| Compound | Space group | System | Theory | Remark | Calculated smallest valence-to-conduction band gap at the same k-point [eV] | experiment |
|---|---|---|---|---|---|---|
| GeSb2Se4 | R3m | - | r²SCAN+rVV10 | - | 0.364 | - |
| demicheleite-(I) (BiSI) | - | (010) face, 6.2 Å film | HSE06@PBE | - | 2.269 | bulk BiSI (Pnma): smallest direct gap = 1.63 eV (room-temperature photoluminescence peak) |
| monoclinic HfO2 | P2_1/c | - | DFT (PBE) | - | 4.073 | smallest direct gap = 5.61 eV (monoclinic, powder, 300 K, diffuse reflectance) |
| ordered Cd0.5Zn0.5S(11-20) | P3m1 | 8.0 Å film | HSE06@PBE | - | 3.071 | - |
| Pb3SSeTe | I4mm | (100) surface, 8.7 Å film | hybrid DFT (HSE06) | - | 1.366 | - |
| Cs2O(11-20) | R-3m | 10.7 Å film | HSE06@PBE | - | 1.862 | bulk Cs2O (R-3m): smallest direct gap = 2.2 eV (powder, 4.2 K, optical absorption) |
| W2MoS3Se3 | Cm | ultrathin sheet, 1 layer | hybrid DFT (HSE06) | - | 2.299 | - |
| PbZnS2 | Cm | (010) surface, 3.7 Å film | HSE06@PBE | - | 3.511 | - |
| vacancy-ordered double perovskite Rb2TiCl6 | Fm-3m | (111) surface, 17.7 Å film | HSEsol | - | 3.523 | - |
| BiSb3Se2Te4 | Cm | - | hybrid DFT (HSE06) | doubtful: the gap is so narrow that the bands may be crossed or inverted | 0.058 | - |
| Ga2AlAs3 | Imm2 | - | r²SCAN+D4 | - | 1.455 | - |
| ordered Mg0.5Zn0.5O(100) | Pmn2_1 | 9.8 Å film | HSE06@PBE | - | 3.921 | Mg0.5Zn0.5O (alloy, P63mc): band gap = 4.5 eV (film) |